Simulation summary

Na2NiO2 (space group R-3m) / rev-vdW-DF2 / calculated Eg 0.00 eV
tetragonal LaPtAl3 (space group No. 107) / PBEsol / electron-phonon resistivity at 300 K 28.3 micro-ohm cm
Ru6ZnSi (space group P4/mmm) / LDA / D(E) averaged from about 0.2 eV below to about 0.2 eV above EF 1.052 states/eV per atom
cubic BaGa2 (space group No. 227) / MS-PBEl / heat of formation -0.40 eV atom⁻¹
hexagonal HfN (space group No. 194) / rMGGAC / D(E) averaged from about 0.4 eV below to about 0.4 eV above EF 0.236 states/eV per atom
Ga7P2As4Sb (space group R3m) / PBEsol / atomic volume 22.7 A^3/atom
tetragonal CaSc2Cu3 (space group No. 123) / HSE12s / atomic volume 19.4 A^3/atom
hexagonal ZrIrP (space group No. 189) / LDA / heat of formation -1.21 eV atom⁻¹
rhombohedral ordered In0.5Al0.5N (space group No. 166) / PBEsol (remark: without LO-TO splitting) / highest optical phonon frequency at Γ 608 cm⁻¹
trigonal CaLa2Te3 (space group No. 164), strained +1.8% in shear between [0001] and [1-100] / r2SCAN / nearest-neighbor distance averaged over all atoms 3.162 angstrom / shortest La–X distance (X in the first shell) 3.170 angstrom / d_max from La to its first coordination shell 3.332 angstrom
SrCu2Ga3 (space group P6/mmm), on the lattice of SrPd2Ga3 / r2SCAN / e-ph resistivity at 300 K (I ∥ ab) 16.18 micro-ohm cm / c-axis resistivity due to electron-phonon scattering at 300 K 12.52 micro-ohm cm / electron-phonon coupling strength λ 0.470 / electron mean free path λ (300 K) 9.287 nm
Mg2PH (space group R-3m) / TM / atomic volume 20.0 A^3/atom
rhombohedral Ti3VO6 (space group No. 146) / PBEsol / total magnetic moment per atom 0.10 μB/atom
tetragonal ZrIn2Ga (space group No. 139) / WC / calculated Eg 0.00 eV
TiPtNi2 (space group Cmcm) / LDA / D(E) averaged from about 0.2 eV below to about 0.2 eV above EF 0.292 states/eV per atom
tetragonal Ga3B4P7 (space group No. 119), biaxially strained by -2% in the (100) plane / PBEsol / strain energy per atom 11.16 meV per atom / average of the two in-plane principal stresses (tension taken as positive) -5.952 GPa
orthorhombic HgMg3STe3 (space group No. 38) / PBEsol / highest Gamma-point phonon wavenumber of the calculated cell 318.3 cm⁻¹
monoclinic MgCdZn2Se2S2 (space group No. 5) / HSE06 / calculated Eg (direct) 2.715 eV
tetragonal AlP (space group No. 136), +3% uniaxial strain parallel to [001] / r2SCAN / lowest ω_opt(Γ) (< 0 if imaginary) 57.06 cm⁻¹ / κl,avg (300 K) 55.66 W/(m K) / in-plane (⊥ c) lattice thermal conductivity at 300 K 45.83 W/(m K) / c-axis component of the lattice thermal conductivity tensor at 300 K 75.30 W/(m K) / average lattice thermal conductivity of the isotopically pure crystal at 300 K 55.66 W/(m K) [experimental value: unstrained AlP (sphalerite, F-43m): thermal conductivity 92 W/(m K) (300 K); unstrained AlP (zincblende, F-43m): thermal conductivity 90 W/(m K) (298 K), thermal conductivity 0.9 W/(cm K)]
orthorhombic Y2InTaO7 (space group No. 40) / MACE-MPA-0 (machine-learned potential) / Voigt–Reuss–Hill shear modulus 50.49 GPa / Young's modulus (Voigt–Reuss–Hill average) 134.2 GPa / ν_VRH 0.329 / longitudinal wave velocity of the polycrystalline aggregate 5.485 km/s / S-wave velocity of the polycrystalline material 2.767 km/s / Debye temperature ΘD from the average sound velocity 388.8 K
trigonal Sc3TiBi2P2 (space group No. 156) / HSE06 / heat of formation -1.12 eV atom⁻¹
rhombohedral GdNiO3 (space group No. 167) / PBEsol+SOC / total magnetic moment per atom 1.44 μB/atom [experimental value: GdNiO3 (Pnma): saturation moment per atom 1.5 μB (powder, in a saturating field, 2 K, magnetization to 14 T)]
tetragonal Zr2N2S (space group No. 139) / PET-OMAD-S (machine-learned potential) / lowest ω_opt(Γ) (< 0 if imaginary) 43.49 cm⁻¹
α-Bi2SeO5 (space group Aem2), -0.8% uniaxial strain along [001] / r²SCAN+D3(BJ) / a 11.39 angstrom / b-axis length 16.31 angstrom / unit-cell parameter c 5.436 angstrom / theoretical density 7.593 g/cm3 / nearest-neighbor distance averaged over all atoms 1.928 angstrom / shortest Bi–X distance (X in the first shell) 2.056 angstrom [experimental value: Bi2SeO5 (Aem2): a = 11.425, b = 16.244, c = 5.487 Å (293 K, diffraction, on the paper's own axes)]
infinite-layer SrCuO2, biaxially strained by -0.8% in the (001) plane / LDA (remark: without LO-TO splitting) / highest optical phonon frequency at Γ 577 cm⁻¹ [experimental value: unstrained SrCuO2 (Cmcm): highest zone-centre phonon 580 cm⁻¹ (single crystal, polarized far-infrared reflectivity fit)]
rocksalt TaC (space group No. 225), biaxially strained by -1.6% in the (110) plane / HSE06 (remark: doubtful) / strain energy per atom 13.09 meV per atom
trigonal WVC (space group No. 164) / r²SCAN+SOC / D(E) averaged from about 0.2 eV below to about 0.2 eV above EF 0.465 states/eV per atom
SbCrF6 (space group R-3) / PET-OMat-S (machine-learned potential) (remark: doubtful: it relaxed to a cell whose proportions differ from the given one's by over 8%; without LO-TO splitting) / highest optical phonon frequency at Γ 542 cm⁻¹
AlNi4Sb (space group F-43m), on the lattice of MgNi4Sb / HSE06 / calculated Eg 0.00 eV
cubic ScCo2In (space group No. 225) / r2SCAN (remark: without LO-TO splitting) / highest optical phonon frequency at Γ 266 cm⁻¹
cubic AuAgSn (space group No. 216) / HSE06 / calculated Eg 0.00 eV
trigonal Sc3Ag2Al (space group No. 164) / LAK / D(E) averaged from about 0.2 eV below to about 0.2 eV above EF 0.692 states/eV per atom